First-principles data

Task: estimate the r2SCAN result for CsAcSeTe in R3m.
Answer: calculated lowest direct band-gap energy E_dir 2.634 eV

Task: estimate the HSE06 result for CsKH₂Br₄ in I422.
Answer: calculated lowest direct band-gap energy E_dir 5.474 eV

In experiments on Bi2S3 (Pnma), the smallest direct gap is 1.7 eV (electrodeposited film).
Q: What does rVV10 give for stibnite-type bismuth(III) sulfide (ε = -2.4% along [001], all other strain components zero)?
A: The calculated lowest direct band-gap energy E_dir is 1.222 eV.

Experiment gives unstrained SiC (3C, F-43m) a smallest direct gap of 6.0 eV (298 K).
Task: estimate the DSH result for 21R-silicon carbide (ε = +3.6% along [1-100], all other strain components zero).
Answer: calculated lowest direct band-gap energy E_dir 4.078 eV

Q: What does DD-RSH-CAM give for cubic antiperovskite Na₃TeH?
A: The calculated lowest direct band-gap energy E_dir is 4.505 eV.

Task: estimate the PBEsol result for RbNaOsO4 in I-4.
Answer: calculated lowest direct band-gap energy E_dir 1.379 eV

Q: What does HSE06 give for PbCdO₂ in Pnma (at a pressure of 8 GPa)?
A: The calculated lowest direct band-gap energy E_dir is 2.241 eV.

Q: What does r2SCAN+rVV10 give for sodium hydrogen selenide (NaHSe) in Amm2 (remark: doubtful: this method may have relaxed the cell to another structure than the given one)?
A: The calculated lowest direct band-gap energy E_dir is 2.666 eV.

Task: estimate the BLYP result for Mg₄ZnSe₅ in R3m (at a pressure of 6 GPa).
Answer: calculated lowest direct band-gap energy E_dir 2.171 eV

Q: What does HSE06 give for RbMgSbI₆ in P312 (at a pressure of 8 GPa)?
A: The calculated lowest direct band-gap energy E_dir is 2.705 eV.

Q: What does HSE12s give for Cd₃AsClI₂ in Pm (same cell size and shape as Cd₃SbClI₂)?
A: The calculated lowest direct band-gap energy E_dir is 1.615 eV.

Task: estimate the rVV10 result for CdGe₂Br₆ in C2/m.
Answer: calculated lowest direct band-gap energy E_dir 2.465 eV

In experiments on CdZn3O4 (alloy, P63mc), the band gap is 2.46 eV (film, near-band-edge luminescence).
Q: What does rSCAN give for CdZn₃O₄ in P-43m (same cell size and shape as MgZn₃O₄)?
A: The calculated lowest direct band-gap energy E_dir is 0.792 eV.

Task: estimate the HSE06 result for NaGeO6I in P312 (-1% biaxial strain in the (0001) plane).
Answer: calculated lowest direct band-gap energy E_dir 5.114 eV, strain energy E_s 2.757 meV per atom and mean in-plane stress (negative in compression) -3.531 GPa

Q: What does MN12-SX give for 1T-hafnium disulfide in P-3m1?
A: The calculated lowest direct band-gap energy E_dir is 2.897 eV.

Task: estimate the revPBE0 result for Mg₂SnGeP₄ in I-4.
Answer: calculated lowest direct band-gap energy E_dir 2.990 eV

Task: estimate the QSGW result for NaInSnF₆ in P312.
Answer: calculated lowest direct band-gap energy E_dir 7.333 eV

Q: What does HSE06 give for IrPS in P2₁3 ([001] axis strained uniaxially by +2.4%)?
A: The calculated lowest direct band-gap energy E_dir is 3.129 eV, the strain energy E_s is 11.72 meV per atom and the applied uniaxial stress (σ > 0 for tension) is 10.26 GPa.

Task: estimate the HSE06 result for In₅AlP₆ in P-4m2.
Answer: calculated lowest direct band-gap energy E_dir 1.718 eV

Task: estimate the HSE06 result for Ba2CN2Br2 in C2/m (-1.5% biaxial strain in the (001) plane).
Answer: calculated lowest direct band-gap energy E_dir 5.261 eV

Task: estimate the LAK result for BeOsSi in I4mm.
Answer: calculated lowest direct band-gap energy E_dir 1.854 eV

Q: What does HSE06 give for Ba₂GaNbO₆ in Fm-3m?
A: The calculated lowest direct band-gap energy E_dir is 4.845 eV.

Task: estimate the HSE06 result for TlSnBr₃ in R-3.
Answer: calculated lowest direct band-gap energy E_dir 3.113 eV

Experimentally, unstrained Sb2S3 (Pnma) has a smallest direct gap of 1.72 eV (single crystal, direct, optical absorption).
Q: What does HSE06 give for Sb2S3 in P21/m (on the lattice of Sb2Se3)?
A: The calculated lowest direct band-gap energy E_dir is 1.287 eV.

Task: estimate the HSE06 result for Mg₂ZnAs₂ in P3m1 ((0001) in-plane biaxial strain of -2.25%).
Answer: calculated lowest direct band-gap energy E_dir 1.718 eV

Q: What does HSE06 give for BeZnS2 in P-4m2 (+3% biaxial strain in the (001) plane)?
A: The calculated lowest direct band-gap energy E_dir is 4.149 eV.

Q: What does B3PW91 give for KMgSbCl6 in P312?
A: The calculated lowest direct band-gap energy E_dir is 4.773 eV.

Task: estimate the B3PW91 result for Mg₂Cd₄S₃Se₃ in P3m1 (at a pressure of 3 GPa).
Answer: calculated lowest direct band-gap energy E_dir 2.510 eV

Q: What does HSE06 give for palmierite-type Ba₃Nb₂O₈ ((0001) in-plane biaxial strain of -2.4%)?
A: The calculated lowest direct band-gap energy E_dir is 6.326 eV.

Q: What does optB88-vdW give for InAl6N7 in R3m?
A: The calculated lowest direct band-gap energy E_dir is 1.429 eV.

Q: What does r2SCAN give for vanadium pentafluoride (VF₅) in P4/n (at a pressure of 1.5 GPa)?
A: The calculated lowest direct band-gap energy E_dir is 3.818 eV.

Task: estimate the HSE06 result for RbGaGeBr6 in P312.
Answer: calculated lowest direct band-gap energy E_dir 3.122 eV